[PW91] vacancy-ordered double perovskite Rb2SnBr6 (Fm-3m), (111) surface, 6.1 Å film: calculated smallest direct gap = 1.730 eV
[HSE06@PBE] ordered Hg0.5Mg0.5Te(11-20) slab (No. 160), film thickness 4.6 Å: calculated smallest direct gap = 2.641 eV
[LDA] TiSn4S10 (C2/m): calculated smallest direct gap = 0.524 eV
[PBE] indium monoantimonide-I(110) slab, film thickness 11.7 Å: calculated smallest direct gap = 0.508 eV; vs lab value: bulk InSb (ZnS type, F-43m): band gap = 0.17 eV (298 K)
[GLLB-SC] HfSn2S6 (No. 12), 2D form, 1 ML: calculated smallest direct gap = 2.593 eV
[HSE06@PBE] InGa4P3As2 (No. 8): calculated smallest direct gap = 1.629 eV
[HSE06@PBE] WMoO6 (Pm): calculated smallest direct gap = 3.904 eV
[PBE0@PBE] PbCl2-type barium dibromide(001) slab, film thickness 4.9 Å: calculated smallest direct gap = 7.037 eV
[PBE0@PBE] tetragonal thallium monoselenide(101) slab, film thickness 5.4 Å: calculated smallest direct gap = 2.192 eV; vs lab value: bulk TlSe (I4/mcm): smallest direct gap = 1.05 eV (along c, polarised optical measurement)
[HSE06] boron nitride (No. 42), 2D form, 4L: calculated smallest direct gap = 5.432 eV; vs lab value: BN (hexagonal (layered), P63/mmc): smallest direct gap = 6.42 eV (film, 300 K, photocurrent excitation spectroscopy)
[LDA] wurtzite aluminum monophosphide (No. 186): calculated smallest direct gap = 2.342 eV; vs lab value: AlP (F-43m): smallest direct gap = 3.6 eV (298 K)
[HSE06@PBE] ordered Ge0.75Si0.25(10-10) slab (No. 186), 6.8 Å film with H-terminated surfaces: calculated smallest direct gap = 1.824 eV
[PBE0@PBE] MgSiN2 (P3m1), (11-20) surface, 7.8 Å film: calculated smallest direct gap = 3.710 eV; vs lab value: MgSiN2 (Pna21): smallest direct gap = 6.35 eV (film, optical transmittance)
[revPBE+D3(BJ)] zinc gallium sulfide (No. 166), 2D form, 1 ML: calculated smallest direct gap = 1.454 eV
[HSE06] SnGe2SeTe2(11-20) slab (No. 156), film thickness 4.2 Å: calculated smallest direct gap = 1.439 eV
[HSE06] β-trisilicon tetranitride(0001) slab (No. 176), film thickness 7.3 Å: calculated smallest direct gap = 3.129 eV; vs lab value: bulk Si3N4 (cubic spinel, Fd-3m): band gap = 4.8 eV (powder, soft X-ray absorption and emission spectroscopy)
[PBEsol] In2GaAs3(100) slab (No. 119), film thickness 8.4 Å: calculated smallest direct gap = 0.845 eV
[PBEsol] BeCdZnSe3(11-20) slab (No. 156), film thickness 4.0 Å: calculated smallest direct gap = 2.516 eV
[HSE06] yttrium monoaluminate(11-20) slab (No. 167), film thickness 10.5 Å: calculated smallest direct gap = 5.665 eV
[HSE06] SrH2, (001) film, about 14 Å thick, with Br for the outermost H: calculated smallest direct gap = 4.510 eV
[HSE06] hexagonal InGaO3 (No. 194): calculated smallest direct gap = 3.480 eV; vs lab value: InGaO3 (β-Ga2O3 type, C2/m): band gap = 3.3 eV (approximate)
[PBEsol] hafnium(IV) silicate (No. 65): calculated smallest direct gap = 1.877 eV
[PBE] PNbS4 (I-4), (100) surface, 5.6 Å film (remark: doubtful: the cells may differ in a second way, such as a distortion that only some of them made, so their differences needn't come from the stated change): calculated smallest direct gap = 1.358 eV
[HSEsol] ordered PbS0.5Se0.5 (No. 123): calculated smallest direct gap = 0.533 eV; vs lab value: PbS0.5Se0.5 (alloy, Fm-3m): band gap = 0.33 eV (300 K)
[PBE] SiSn (Amm2), (010) surface, 10.7 Å film, hydrogen-capped: calculated smallest direct gap = 0.150 eV
[PBEsol] Cd2ZnS2Se(100) slab (No. 119), film thickness 8.1 Å: calculated smallest direct gap = 1.517 eV
[HSE06@PBE] In4Se3S (C2/m): calculated smallest direct gap = 1.179 eV
[PBE] ordered Sn0.5Ge0.5Te(11-20) slab (No. 160), film thickness 4.3 Å: calculated smallest direct gap = 0.469 eV
[PBE+D3(BJ)] Janus SnSSe (P3m1), sheet, 4 layers: calculated smallest direct gap = 0.822 eV
[HSE06@PBE] cubic zinc monoselenide(110) slab, film thickness 15.9 Å: calculated smallest direct gap = 2.644 eV; vs lab value: bulk ZnSe (sphalerite, F-43m): band gap = 2.58 eV (at Γ)
[HSE06@PBE] cesium monoxide(11-20) slab (No. 166), film thickness 10.7 Å: calculated smallest direct gap = 1.862 eV; vs lab value: bulk Cs2O (R-3m): smallest direct gap = 2.2 eV (powder, 4.2 K, optical absorption)
[HSE06] indium monoiodide(001) slab (No. 63), film thickness 11.7 Å: calculated smallest direct gap = 1.978 eV